According to WC, NbPO5 [C2/c, No. 15] has an electron band mass of 0.84 m_0. At the DFT (PBEsol) level, WTa [P21/m] shows an atomic volume of 16.5 A^3/atom. According to DFT (PBEsol), ZnCd2Te3 [Imm2, No. 44] (+1.5% uniaxial strain along [001]) has a lowest zone-center optical phonon frequency (negative if imaginary) of 36.11 cm-1. At the DFT (PBE) level, rhombohedral GeSe [R3m] (+1% biaxial strain in the (0001) plane) shows an atomic volume of 23.8 A^3/atom. Experimentally, unstrained GeSe (Pnma) has a volume of 22.57 Å³/atom (diffraction). At the DFT (r2SCAN) level, WK2Cl6 [Fm-3m, No. 225] (+1% biaxial strain in the (001) plane) shows a calculated Eg of 0.00 eV. According to DFT (PBE), AlB2-type TiB2 [P6/mmm] (at 8 GPa) has an atomic volume of 8.3 A^3/atom. In experiments on TiB2 (P6/mmm) at ambient pressure, the volume is 8.59 Å³/atom (diffraction). At the DFT-LDA level, Cs2Nb2I3Br3 [Amm2] shows a calculated minimum direct band gap of 0.855 eV. At the PET-OMAD-S (machine-learned potential) level, HfZr3AlN3 [P-6m2] shows an atomic volume of 13.8 A^3/atom. According to SevenNet-l3i5+D3(BJ) (machine-learned potential), AlCu2LaO4 [C2/m, No. 12] (remark: without LO-TO splitting) has a highest-frequency Γ mode without LO–TO splitting of 706 cm-1. According to WC, VTiCN [P4/mmm, No. 123] (on the lattice of TiNbCN) has a lowest zone-center optical phonon frequency (negative if imaginary) of 209.1 cm-1. According to MACE-MPA-0 (machine-learned potential), AlB2P2As [P3m1, No. 156] has an elastic stiffness constant C44 of 43.80 GPa, a polycrystalline Poisson's ratio ν (Hill average) of 0.283, an estimated Vickers hardness (empirical correlation) of 7.574 GPa, a longitudinal acoustic velocity (polycrystalline average) of 6.972 km s⁻¹, a transverse wave speed cT in a polycrystalline solid of 3.835 km s⁻¹ and a θD^el of 515.4 K. At the DFT (r2SCAN) level, Na3H6PO7 [R3, No. 146] (remark: doubtful: it includes the strain energy of another functional's geometry) shows a formation energy from the elements of -1.71 eV atom⁻¹. At the PET-OMat-S (machine-learned potential) level, MoNbV2O8 [Cmmm, No. 65] (+0.8% uniaxial strain along [001]) (remark: doubtful: it relaxed to a cell whose proportions differ from the given one's by over 8%) shows a total energy per atom referenced to zero strain of 1.619 meV per atom and a stress along the uniaxial loading direction (positive for tension) of 3.293 GPa. According to GW (G0W0@PBEsol), MoWTe4 [P-6m2, No. 187] has a calculated minimum direct band gap of 1.223 eV. At the PBE0@PBE level, Y2GaBN4 [P3m1, No. 156] shows a calculated minimum direct band gap of 2.722 eV. At the DFT (PBE) level, VTaO5 [I4mm, No. 107] shows a unit-cell parameter a of 5.122 angstrom, a length of lattice vector c of 9.191 angstrom, a density of 4.295 g/cc, a mean NN distance of 1.809 angstrom, a shortest center-to-vertex distance in the Ta coordination polyhedron of 1.883 angstrom and a d_max from Ta to its first coordination shell of 1.932 angstrom.